rev-vdW-DF2 run on SnS2 (stannic sulfide) (space group No. 14) finished: average electron effective mass = 0.26 m0
r2SCAN meta-GGA run on Mg2AgAlS4 (space group No. 40) finished: volume = 21.9 Å3/atom
MACE-MPA-0 (machine-learned potential) run on Hg3ZnTe4 (space group No. 38) finished: G_Hill = 15.00 GPa, polycrystalline Young's modulus (Hill) = 39.55 GPa, Poisson's ratio (Hill) = 0.318, polycrystalline longitudinal sound velocity = 2.845 km/s, S-wave velocity of the polycrystalline material = 1.469 km/s, elastic Debye temperature θD = 149.5 K
DFT (PBEsol) run on Pb3Cd2Se5 (space group No. 166), +1% uniaxial strain parallel to [11-20] finished: volume = 25.9 Å3/atom
r2SCAN meta-GGA run on Ta5Rh (space group No. 65), +1% uniaxial strain parallel to [100] finished: calculated energy band gap = 0.00 eV
SOGGA run on GeSeTe, sheet, +1% biaxial strain in its plane finished: lowest zone-center optical phonon frequency (negative if imaginary) = 74.45 cm^-1
HSE12s run on MnP-type zirconium monotelluride finished: calculated energy band gap = 0.00 eV
r2SCAN meta-GGA run on TlAuCdS2 (space group P2/c) finished: volume = 26.1 Å3/atom
DFT (PBEsol) run on In3Al2P2N2As (space group No. 6), +1% uniaxial strain parallel to [001] finished: energy difference ΔE with respect to the unstrained lattice = 0.742 meV atom⁻¹, uniaxial stress (+ tensile, − compressive) = 1.290 GPa
HSE06 hybrid DFT run on rutile-type ZrO2 (space group P42/mnm) finished: volume = 12.8 Å3/atom [measured: ZrO2 (P21/c): volume = 11.88 Å³/atom (diffraction)]
AM05 run on CaMgPH (space group No. 166) finished: calculated smallest direct gap = 2.231 eV
SG4 run on Sc5Cu4Al (space group No. 123) finished: formation energy per atom = -0.29 eV/atom
SOGGA run on C16H12N8Se2 (space group P-1), at 1.5 GPa (remark: doubtful) finished: average electron effective mass = 5.74 m0
DFT-LDA run on VPt3 (space group Pm-3m) (remark: doubtful) finished: mean Fermi velocity ⟨vF⟩ = 2.471 10⁵ m/s
DFT-LDA run on CaRhAs (space group No. 198), at a pressure of 6 GPa finished: volume = 19.4 Å3/atom
MACE-MPA-0 (machine-learned potential) run on K3RhO4 (space group I4/mmm) finished: B0 = 35 GPa
N12 run on MgLi2SiS4 (space group No. 121) finished: directional harmonic mean hole mass ⟨1/mh*⟩⁻¹ = 1.491 m0, G_Hill = 21.40 GPa, polycrystalline Young's modulus (Hill) = 55.94 GPa, stiffness matrix element C11 = 72.61 GPa, stiffness matrix element C12 = 46.32 GPa
PBEsol+U run on NaLiAuF6 (space group P-31c) (remark: doubtful: the average over energy may be far from the value at the Fermi level itself, and can even change the other way) finished: density of states N(E) averaged over approximately EF ± 0.4 eV = 0.611 states/eV per atom
DFT (PBEsol) run on Nb2Mo2CN3 (space group No. 156), at a pressure of 6 GPa finished: density of states N(E) averaged over approximately EF ± 0.2 eV = 0.399 states/eV per atom
r2SCAN+D3(BJ) run on Hf2SnTe6 (space group No. 12) finished: volume = 32.3 Å3/atom
DFT-LDA run on LiHfPtGa (space group No. 216) finished: calculated smallest direct gap = 2.106 eV
r2SCAN meta-GGA run on Sc3Mn2IrSnGe2 (space group Amm2), +4.5% uniaxial strain along [010] finished: calculated energy band gap = 0.00 eV
MS1 run on Cu3GaTe4 (space group I-42m), on the lattice of Ag3GaTe4 finished: density of states N(E) averaged over approximately EF ± 0.2 eV = 0.752 states/eV per atom
HSE06@PBE run on MgHgSeTe (space group No. 25) finished: calculated energy band gap = 1.21 eV
r2SCAN meta-GGA run on Ag8Li (space group No. 164), -2.25% [0001] uniaxial strain, lateral dimensions fixed finished: mean NN distance = 2.808 Å, min. Ag–1NN distance = 2.712 Å, longest center-to-vertex distance in the Ag coordination polyhedron = 2.906 Å
DFT (PBEsol) run on NbMo (space group No. 65) finished: calculated energy band gap = 0.00 eV
HSE06 hybrid DFT run on Pb2TiSnO6 (space group No. 123) finished: calculated smallest direct gap = 3.066 eV
r2SCANh run on lonsdaleite (C) (space group P63/mmc) finished: calculated energy band gap = 4.21 eV [measured: C (diamond): band gap = 5.5 eV (indirect, CVD diamond, EELS)]
DFT (PBEsol) run on RuSiO4 (space group No. 65) finished: formation energy per atom = -1.82 eV/atom
r2SCAN meta-GGA run on Nb5Mo (space group No. 65), at a pressure of 16 GPa finished: density of states N(E) averaged over approximately EF ± 0.2 eV = 1.074 states/eV per atom
DFT (PBEsol) run on KNbS3 (space group No. 38), -2.4% uniaxial strain parallel to [001] (remark: doubtful: the k-mesh, or the interpolation on it, may be too coarse) finished: min. Nb–1NN distance = 2.241 Å
r2SCAN meta-GGA run on C14 TiCr2 finished: density of states N(E) averaged over approximately EF ± 0.4 eV = 0.679 states/eV per atom